We ran r²SCAN on CrPt6Ga (No. 123) and found that its width of the hyperbolic region is 0.00 eV and its mean ε2 over 800–2500 nm (interband only, no Drude term) is 40.
We ran r²SCAN on AlPuF6 (No. 225) and found that its cell volume per atom is 17 Å3/atom.
When PdAg2Zn5 (No. 139) is calculated with r²SCAN, the principal EFG component V_zz at the Pd site is 0.18 ×10²¹ V/m², the η_Q(Pd) is 0.00, the magnitude of e²qQ/h at the Pd site is 2.86 MHz, the highest pure quadrupole resonance frequency of palladium is 0.857 MHz, the principal EFG component V_zz at the Ag site is 3.22 ×10²¹ V/m² and the η_Q(Ag) is 0.00.
When Hf2MoRu5B2 (No. 127) is calculated with r²SCAN, the magnitude of e²qQ/h at the Mo site is 0.429 MHz, the highest pure quadrupole resonance frequency of molybdenum is 0.129 MHz, the principal EFG component V_zz at the B site is -0.07 ×10²¹ V/m², the η_Q(B) is 0.45, the magnitude of e²qQ/h at the B site is 0.070 MHz and the highest pure quadrupole resonance frequency of boron is 0.036 MHz.
We ran r2SCAN+U on CaLaMn2O6 (No. 31) and found that its Bader volume averaged over Ca sites is 11.5 Å3, its Bader volume averaged over La sites is 16.8 Å3, its Bader volume averaged over Mn sites is 6.9 Å3 and its Bader volume averaged over O sites is 11.7 Å3.
When YScPTe (No. 160) is calculated with r²SCAN, the heat of formation is -1.7 eV atom⁻¹.
When FrMg4Bi2Sb (P4/mmm) is calculated with r2SCAN with spin–orbit coupling, the spin-orbit-induced spin splitting in the valence band is 0.00 meV, the valence-band spin-splitting constant is 0.00 eV Å, the spin splitting of the conduction band is 0.00 meV and the coefficient α of the linear-in-k spin splitting in the conduction band is 0.00 eV Å.
We ran r²SCAN on Na2HfTeO6 (No. 148) and found that its magnitude of e²qQ/h at the O site is 6.91 MHz and its highest pure quadrupole resonance frequency of oxygen is 2.07 MHz.
We ran r2SCAN+rVV10 shifted to the HSE06 gap on C14H14ClN3O2 (No. 4) and found that its energy at which direct absorption first reaches 1 per micrometre is 3.77 eV, its computed absorption onset relative to the band gap is 0.00 eV, its energy at which direct absorption first reaches 10 per micrometre is 3.77 eV, its 589 nm absorption coefficient due to k-conserving transitions is 0.00 per μm and its photovoltaic efficiency limit of a 0.5 μm film from direct optical transitions is 0.3 %.
We ran r²SCAN on Zn3ScAlO6 (No. 160) and found that its bulk modulus is 175 GPa.
When KTcBr5 (No. 2) is calculated with r2SCAN+rVV10, the conduction-band effective mass along the [10−1] axis is 0.34 m_e and the electron effective mass at 18° from [101] is 9.0 m_e.
We ran r2SCAN+U on MgNiAl4O8 (No. 160) and found that its cell volume per atom is 9 Å3/atom.
We ran r²SCAN on Be3N2 (beryllium nitride) (No. 194) and found that its cell volume per atom is 7 Å3/atom. In the lab, Be3N2 (Ia-3) shows a volume of 6.75 Å³/atom (diffraction).
When CeCuNpS4 (P21/m) is calculated with r²SCAN, the D(E_F) with spin-orbit interaction is 0.17 per eV per atom.
When YMg2Pd9 (P4/mmm) is calculated with r²SCAN, the 4d-projected electron count per Y site in the occupied bands is 2.0, the Y 4d-band center vs. E_F (occupied states) is -2.86 eV, the 4d-projected electron count per Pd site in the occupied bands is 9.4 and the Pd 4d-band center vs. E_F (occupied states) is -2.55 eV.
When RbInMo2O8 (rubidium indium molybdate) (No. 62) is calculated with r²SCAN, the computed bandgap is 4.3 eV.